Computed values

According to HSE06@PBE, a 2D sheet of WSSe (+1% uniaxial strain along the shortest lattice vector) has a computed lowest direct bandgap of 2.088 eV.
According to r2SCAN meta-GGA, a 2D sheet of ordered W0.25Mo0.75O3 (uniaxial ΔL/L0 = +0.5% along the in-plane direction orthogonal to a shortest lattice vector) has a computed lowest direct bandgap of 1.264 eV.
According to DFT (PBEsol), CdTi2SnO6 (R3) (+3.6% shear strain between [0001] and [11-20]) has a computed lowest direct bandgap of 1.837 eV.
As measured, In0.5Ga0.5N (alloy, wurtzite, P63mc) has a band gap of 1.75 eV (film, 295 K, optical absorption). According to LDA (VWN), tetragonal ordered In0.5Ga0.5N (P-4m2, tetragonal) has a computed lowest direct bandgap of 0.338 eV.
According to vdW-DF2, SrAl2HfO6 (Imm2) (+2% biaxial strain in the (100) plane) has a computed lowest direct bandgap of 4.088 eV.
At the DFT-LDA level, monoclinic CdMg2O3 (Cm, monoclinic) shows a computed lowest direct bandgap of 1.218 eV.
According to r2SCAN meta-GGA, rhombohedral BaFe2HfO6 (R3, rhombohedral) has a computed lowest direct bandgap of 1.874 eV.
At the r2SCAN meta-GGA level, Al2PAs (R3m) (-1.2% biaxial strain in the (11-20) plane) shows a computed lowest direct bandgap of 2.580 eV.
At the HSE06@PBE level, trigonal Ge3Br2I4 (P-3m1, trigonal) ((0001) in-plane biaxial strain of -2%) shows a computed lowest direct bandgap of 1.872 eV.
Experiment gives Si (Fd-3m) a smallest direct gap of 3.4 eV (298 K, at Γ). At the WC level, silicon (Si) shows a computed lowest direct bandgap of 2.542 eV.
According to mBJ, monoclinic ordered In0.25Ga0.75As0.75Sb0.25 (Cm, monoclinic) (ε_[001] = +3%, uniaxial) has a computed lowest direct bandgap of 0.167 eV.
Measurements on ZnO (adamantine, P63mc) find a band gap of 3.3 eV (300 K). At the GW (G0W0@PBE) level, rock-salt zinc oxide shows a computed lowest direct bandgap of 2.969 eV.